With PET-MAD-S 1.6 (machine-learned potential), we obtain for Li<sub>2</sub>HfWO<sub>6</sub> (R3, rhombohedral) a volume of 10.6 Å^3/atom.
Calculations on a sheet of CrOCl with r2SCAN yield a largest on-site spin moment of 2.743 Bohr magnetons.
With optB86b-vdW, we obtain for YMn2GeC (Cmcm, orthorhombic) (FM) (remark: doubtful: it includes the strain energy of another functional's geometry) a formation enthalpy of -0.47 eV per atom.
With LDA, we obtain for Sn<sub>3</sub>CO<sub>8</sub> (C2, monoclinic) (remark: doubtful: it includes the strain energy of another functional's geometry) a formation enthalpy of -1.75 eV per atom.
With PBE+D3, we obtain for NaLaSbI (P4/mmm, tetragonal) a K<sub>0</sub> of 39 GPa.
Calculations on bcc Na with PBE+D4 yield a K<sub>0</sub> of 8 GPa. Experimentally, it has a bulk modulus of 6.4 GPa (298 K, isothermal).
With PBE, we obtain for TmVO<sub>4</sub> (I4<sub>1</sub>/amd, tetragonal) (uniaxially strained by +2% along [110], zero transverse strain) a net magnetization of 0.33 μB per atom.
Calculations on tetragonal GeO<sub>2</sub> with PBEsol yield a K<sub>0</sub> of 231 GPa. In the lab, it shows a bulk modulus of 259 GPa (single crystal, ultrasonics).
With r2SCAN+D3(BJ), we obtain for La2O2Se (P-3m1) a volume of 20.5 Å^3/atom. As measured, it has a volume of 20.44 Å³/atom (diffraction).
With PBEsol, we obtain for Ta2O5 (Pmmn) (+1.5% biaxial strain in the (001) plane) a volume of 14.1 Å^3/atom. In experiments on unstrained Ta2O5 (Pmmm), the volume is 12.73 Å³/atom (diffraction).
Calculations on Ti<sub>3</sub>Al<sub>5</sub> (Pmmm, orthorhombic) (uniaxial strain ε = -2% along [100]) with PBEsol yield a distance from aluminum to the furthest atom in its first coordination sphere of 2.944 Å and a mean ε<sub>trans</sub> of 0.618 %.
Calculations on Na<sub>2</sub>CoSnO<sub>4</sub> (C2/m, monoclinic) with PBE (remark: doubtful) yield an effective mass of electrons of 0.87 m_0.
With WC, we obtain for LiRhGa<sub>2</sub> (Fm-3m, cubic) a volume of 13.7 Å^3/atom. Experimentally, LiRhGa2 (Fm-3m) has a volume of 13.55 Å³/atom (diffraction).
Calculations on NaCdSb (Pnma, orthorhombic) (biaxially strained by +1.2% in the (100) plane) with SevenNet-0 (machine-learned potential) yield a strain energy E<sub>s</sub> of 1.102 meV atom⁻¹ and a mean in-plane stress (negative in compression) of 0.519 GPa.
Calculations on Sc<sub>3</sub>YIn<sub>2</sub>Ga<sub>3</sub>Sb<sub>9</sub> (P31m, trigonal) with HSEsol yield a theoretical electronic band gap of 0.00 eV.
Calculations on 1T-HfS<sub>2</sub> with PBE yield a theoretical electronic band gap of 0.87 eV. Experimentally, HfS2 (P-3m1) has a band gap of 1.96 eV (n-type).